{"formula": "EuCuScTe3", "sg": "Cmcm", "xc": "hybrid DFT (HSE06)", "magnetization M [μB/atom]": 1.17}
{"formula": "monoclinic Sr₂Sb₂O₂S₃", "sg": "P2/c", "xc": "DD-r2SCANH with spin-orbit coupling", "calculated E_g [eV]": 2.44, "experimental value": "Sr2Sb2O2S3 (P21/c): band gap = 2.44 eV (powder, diffuse reflectance)"}
{"formula": "orthorhombic HfCu₂Tl₂Se₄", "sg": "C222", "xc": "r2SCAN+rVV10", "formation energy per atom [eV atom⁻¹]": -0.72}
{"formula": "tetragonal BiLuNa₂O₄", "sg": "I-4m2", "xc": "hybrid DFT (HSE06)", "calculated smallest direct gap [eV]": 2.59, "ρ [g/cm3]": 7.39, "energy relative to competing phases [meV atom⁻¹]": 56}
{"formula": "monoclinic TcRuI₄Cl₂", "sg": "C2/m", "xc": "r2SCAN+rVV10", "maximum local magnetic moment [Bohr magnetons]": 1.82, "net magnetization [T]": 0.00, "magnetic energy difference ΔE = E_other − E_FM (lowest-energy other order) [meV per magnetic atom]": -22}
{"formula": "hexagonal lanthanum phosphate", "xc": "PBEsol, at 300 K with vibrations", "V(300 K) from PBEsol including phonons [Å³ per atom]": 16.16, "experimental value": "LaPO4 (P21/c): volume = 12.74 Å³/atom (diffraction)"}
{"formula": "Zr6RuZn2", "sg": "P-62m", "xc": "DFT (r2SCAN)", "magnetization M [μB/atom]": 0.00}
{"formula": "orthorhombic AlV₂B₆", "sg": "Cmmm", "xc": "DFT-PBE", "formation energy per atom [eV atom⁻¹]": -0.48}